DFT (PBEsol) run on hcp cadmium, +0.8% strain applied along the [0001] axis finished: ρ(300 K) = 11.4 micro-ohm cm; vs measured: unstrained Cd (P63/mmc): resistivity = 6.83 μΩ cm (273 K)
DFT (r2SCAN) run on C15 LaNi2 (Fd-3m) finished: ρ(300 K) = 33.6 micro-ohm cm
DFT (r2SCAN) run on MoTiN (P3m1) finished: ρ(300 K) = 19.7 micro-ohm cm
DFT (r2SCAN) run on TaNbCN (P3m1), on the lattice of TaMoCN finished: ρ(300 K) = 28.7 micro-ohm cm
DFT (r2SCAN) run on AlNb2C MAX phase finished: ρ(300 K) = 16.1 micro-ohm cm; vs measured: resistivity = 29 μΩ cm (300 K)
DFT (PBEsol) run on β-molybdenum diboride (R-3m), (0001)-plane biaxial strain: +0.5% finished: ρ(300 K) = 9.6 micro-ohm cm; vs measured: unstrained MoB2 (hexagonal, P6/mmm): resistivity = 45 μΩ cm
DFT (r2SCAN) run on hexagonal WC (P-6m2) finished: ρ(300 K) = 12.8 micro-ohm cm; vs measured: resistivity = 19 μΩ cm
DFT (r2SCAN) run on ZrHfC (R3m) finished: ρ(300 K) = 30.1 micro-ohm cm
DFT (PBEsol) run on AlTi2N (P63/mmc), (0001)-plane biaxial strain: +0.5% finished: ρ(300 K) = 18.2 micro-ohm cm; vs measured: unstrained AlTi2N (P63/mmc): resistivity = 25 μΩ cm (ceramic)
DFT (r2SCAN) run on rock-salt TiN (Fm-3m) finished: ρ(300 K) = 16.8 micro-ohm cm; vs measured: resistivity = 21.7 μΩ cm (fcc, 293 K)
DFT (PBEsol) run on RuIrCuPt (P4mm) finished: ρ(300 K) = 7.4 micro-ohm cm
DFT (PBEsol) run on B1 yttrium monoselenide (remark: doubtful) finished: ρ(300 K) = 30.1 micro-ohm cm
DFT (PBEsol) run on Ag2Sc (I4/mmm) finished: ρ(300 K) = 9.1 micro-ohm cm
DFT (PBEsol) run on WC-type niobium nitride, +2% equibiaxial strain in (11-20), other strain components zero (remark: doubtful) finished: ρ(300 K) = 36.7 micro-ohm cm; vs measured: unstrained NbN (phase not stated): resistivity = 78 μΩ cm
DFT (PBEsol) run on MoTiC (I-4m2), in the VMoC lattice finished: ρ(300 K) = 38.5 micro-ohm cm
DFT (r2SCAN) run on B2 ZnAu, external pressure of 10 GPa finished: ρ(300 K) = 6.1 micro-ohm cm; vs measured: ZnAu (Pm-3m) at ambient pressure: resistivity = 7.9 μΩ cm (298 K)